DFT results

Within N12, Fe2Co2Al3Si [P4/mmm] (P4/mmm order with 17% unlike pairs) is found to have an electronic density of states near the Fermi level (within about 0.4 eV) of 0.822 states/eV per atom, a spin polarisation near the Fermi level of -25.39 % and a highest spin moment of any atom of 0.359 μ_B.
intermetallic Co7Ga [I4/mmm, #139] was studied in PBEsol, where its D_calc equals 9.377 g/cm3, its mean nearest-neighbor separation equals 2.426 Å, its lattice parameter along the a axis equals 3.488 Å, its cell length c equals 14.04 Å and its mean first-shell distance at the Co site equals 2.563 Å.
Within HISS, intermetallic Ru2MoAl7Co [Cm, #8] is found to have a V/N of 13.9 Å³ per atom.
Within PBEsol, intermetallic Fe3Sn2 [R-3m, #166] (uniaxial strain ε = +2% along [0001]) is found to have a lattice parameter along the a axis of 5.231 Å, a cell length c of 19.83 Å, a D_calc of 8.587 g/cm3, a mean nearest-neighbor separation of 2.565 Å, a minimum first-shell distance around Sn of 2.619 Å and a first-shell Sn bond distance (max.) of 3.022 Å. As measured, unstrained Fe3Sn2 (R-3m) has a = 5.34, c = 19.8 Å.
Within PBEsol, ZrNaPO5 [C2/c, #15] is found to have an E_f of -2.75 eV per atom.
Within PET-OMat-S (machine-learned potential), rutile molybdenum(IV) oxide ((110) biaxial strain, ε = -0.75%) is found to have a strain energy of 2.228 meV/atom and a mean in-plane normal stress in the tension-positive convention of -3.981 GPa.
Within r2SCAN, β-CuCNS [R3m, #160] (uniaxial strain ε = +0.8% along [11-20]) (remark: doubtful) is found to have a CBM effective mass of 1.61 m0.
Ga4P3Bi [I-42m, #121] was studied in PET-OMAD-S (machine-learned potential), where its E_f equals -0.23 eV per atom.
Within WC, MnAu4In3 [I4/mmm] is found to have a magnetization M of 0.51 Bohr magnetons per atom.
Cs2InCl5 [P4/mmm] was studied in r2SCAN, where its CBM effective mass equals 0.65 m0.
Within MACE-MPA-0 (machine-learned potential), LaGdBiO2 [P4/mmm] (remark: without LO-TO splitting) is found to have a highest phonon wavenumber at q = 0 (without LO–TO splitting) of 458 1/cm.
Within PET-OMat-S (machine-learned potential), Fe3Si [Fm-3m] is found to have a V/N of 10.9 Å³ per atom. In experiments on it, the volume is 11.34 Å³/atom (diffraction).
GeSn8C [R3m, #160] was studied in PET-OMAD-S (machine-learned potential), where its lowest ω_opt(Γ) (< 0 if imaginary) equals 20.38 1/cm.
Within PBEsol, rutile-type zirconium(IV) oxide is found to have a lattice parameter along the a axis of 4.854 Å, a cell length c of 3.243 Å, a D_calc of 5.356 g/cm3 and a mean nearest-neighbor separation of 2.098 Å. When ZrO2 (phase not stated) is measured, the density is 5.68 g/cm³ (powder, 298 K).
Si3N [Cmmm, #65] was studied in HSE12s, where its computed bandgap energy equals 0.00 eV.
Within MACE-MPA-0 (machine-learned potential), Lu3ScGe4 (lutetium scandium germanide) [Cm, #8] ((010) biaxial strain, ε = -1%) is found to have a V/N of 20.8 Å³ per atom.
Within r2SCAN, intermetallic AgAl4 [R-3m, #166] (uniaxial strain ε = -3.6% along [1-100]) is found to have a cell length c of 34.42 Å, a D_calc of 4.488 g/cm3, a mean nearest-neighbor separation of 2.799 Å, a minimum first-shell distance around Ag of 2.799 Å, a first-shell Ag bond distance (max.) of 2.910 Å and an average lateral strain of 1.209 %.
Mo2WSe4Te2 [P3m1, #156] was studied in HSEsol, where its computed bandgap energy equals 0.93 eV.
intermetallic CuSnBi [R-3m, #166] (under 1.5 GPa) was studied in HSE06, where its V/N equals 24.0 Å³ per atom.
MnMoP2 (manganese molybdenum phosphide) [P63/mmc, #194] was studied in PBEsol, where its V/N equals 13.1 Å³ per atom.
TeCl4 (tellurium(IV) chloride) [I41/amd, #141] was studied in r2SCAN+D3(BJ) (remark: doubtful), where its directionally averaged hole effective mass (harmonic mean) equals 2.305 m0.
Within DD-RSH-CAM, TiCl2 (titanium(II) chloride) [Fmm2, #42] ((010) biaxial strain, ε = -0.5%) is found to have a computed bandgap energy of 1.24 eV.
Within GLLB-SC, CuBSSe [Cc] is found to have a CBM effective mass of 0.41 m0.
ordered AsGaS1.5Te1.5 [R3m, #160] ((0001) biaxial strain, ε = +0.5%) was studied in rev-vdW-DF2, where its V/N equals 23.5 Å³ per atom.
intermetallic Ca2CrRh3 [R-3m, #166] was studied in SevenNet-0 (machine-learned potential), where its elastic tensor component C44 equals 15.89 GPa, its maximum phonon frequency at Γ (simulation cell) equals 287.4 1/cm, its VRH Poisson's ratio equals 0.406, its longitudinal acoustic velocity (polycrystalline average) equals 4.537 km s⁻¹, its aggregate shear-wave velocity VS equals 1.807 km s⁻¹ and its Debye temperature ΘD from the average sound velocity equals 232.0 K.
Mg2Sc3GaO8 [R-3m] was studied in PBEsol, where its V/N equals 11.5 Å³ per atom.
Within r2SCAN+D3(BJ), PN2F5 [P1] is found to have a computed bandgap energy of 8.10 eV.
ordered Mg0.5Hg0.5S0.25Te0.75 [R3m, #160] was studied in r2SCAN, where its D_calc equals 5.609 g/cm3, its mean nearest-neighbor separation equals 2.683 Å, its lattice parameter along the a axis equals 4.511 Å, its cell length c equals 43.57 Å and its ⟨d⟩ from the Mg site to its 4 NNs equals 2.730 Å.
intermetallic Co3NiGa2 [P-3m1, #164] was studied in PBEsol+DMFT, where its largest paramagnetic-state d-shell local moment at long times equals 0.416 μ_B, its largest instantaneous d-electron local moment equals 1.454 μ_B and its quasi-particle mass in units of the bare band mass equals 1.862.
Sn3C6Si5 [R3m] was studied in PET-MAD-S 1.6 (machine-learned potential), where its V/N equals 14.7 Å³ per atom.
Cu2MoBr6 [R-3] (on the lattice of Cu2MoCl6) was studied in SOGGA, where its electronic density of states near the Fermi level (within about 0.2 eV) equals 0.407 states/eV per atom, its spin polarisation near the Fermi level equals 99.72 % and its highest spin moment of any atom equals 1.687 μ_B.
Within LDA, ordered Cs0.5Li0.5O [C2/c, #15] is found to have a computed bandgap energy of 2.29 eV.